{"compound": "Ba4Zn2In", "space_group": "R-3m", "method": "PET-OMAD-S (machine-learned potential)", "remark": "without LO-TO splitting", "highest Γ-point phonon frequency [cm^-1]": 99}
{"compound": "KAsF6", "space_group": "R-3m", "method": "HSE06", "lattice constant a [Å]": 7.529, "lattice constant c [Å]": 7.356, "D_calc [g/cm^3]": 3.146, "nearest-neighbor distance averaged over all atoms [Å]": 1.886, "shortest interatomic distance d_min [Å]": 1.734, "expt.": "a = 7.352, c = 7.235 Å (diffraction)"}
{"compound": "YScCu", "system": "(110) film, around 12 Å in thickness, indices relative to the ordered structure's axes, outermost Cu exchanged for Ag", "method": "BLYP", "density of states N(E) averaged over approximately EF ± 0.2 eV [states/eV per atom]": 1.333}
{"compound": "Ti2GaN", "space_group": "P6_3/mmc", "method": "HSE06", "calculated bandgap energy [eV]": 0.00}
{"compound": "SrPtGe", "space_group": "P2_13", "system": "(001) surface plane, 9.9 Å thick", "method": "r2SCAN", "nearest-neighbor distance averaged over all atoms [Å]": 2.611, "film thickness (nucleus to nucleus) [Å]": 8.143, "shortest interatomic distance d_min [Å]": 2.386}
{"compound": "In2Ga5Sb7", "space_group": "P1", "system": "Al incorporated on the In sublattice, 1-in-4 replacement", "method": "PBEsol", "lattice constant a [Å]": 6.204, "lattice constant b [Å]": 7.596, "lattice constant c [Å]": 9.801, "avg. dopant–NN distance (4 neighbors) [Å]": 2.681, "change in average atomic volume [%]": -1.307}
{"compound": "Sr2PbZr3F18", "space_group": "Immm", "method": "r2SCAN", "remark": "doubtful", "mh* (harmonic average over directions) [m0]": 1.633}
{"compound": "Pd13B2", "space_group": "P-1", "system": "C substituting for B, 1 in 4", "method": "r2SCAN", "density of states N(E) averaged over approximately EF ± 0.4 eV [states/eV per atom]": 0.880}
{"compound": "Cu2PS4", "space_group": "I-42m", "method": "r2SCAN", "average volume per atom [Å^3/atom]": 19.4}
{"compound": "YRh2GaSi", "space_group": "P4/nmm", "system": "(100) surface, 8.1 Å film", "method": "PBEsol", "remark": "doubtful", "density of states N(E) averaged over approximately EF ± 0.2 eV [states/eV per atom]": 0.531}
{"compound": "SrPtGa3", "space_group": "Cmcm", "method": "MACE-MPA-0 (machine-learned potential)", "average volume per atom [Å^3/atom]": 21.0}
{"compound": "Hf3ZnGa3", "space_group": "C2/m", "system": "Ge substituting for Ga (next to 1 Ga, 5 Hf and 3 Zn), 1 in 18", "method": "PBEsol", "substitution energy [eV]": -0.11}
{"compound": "HfZrS3Te", "space_group": "Pm", "system": "sheet, 1 layer", "method": "rev-vdW-DF2", "remark": "doubtful", "work function φ [eV]": 5.14}
{"compound": "CdZn2STe2", "space_group": "I-4m2", "system": "(100) surface plane, 4.2 Å thick", "method": "r²SCAN+D3(BJ)-ATM", "electron affinity [eV]": 3.29}
{"compound": "Rb2MgCl2Br2", "space_group": "I4/mmm", "method": "PBEsol", "average volume per atom [Å^3/atom]": 30.0}
{"compound": "MnNiCu2", "space_group": "I-4m2", "system": "(100) surface, 7.2 Å film", "method": "r2SCAN", "magnetic moment per atom [Bohr magnetons per atom]": 1.16}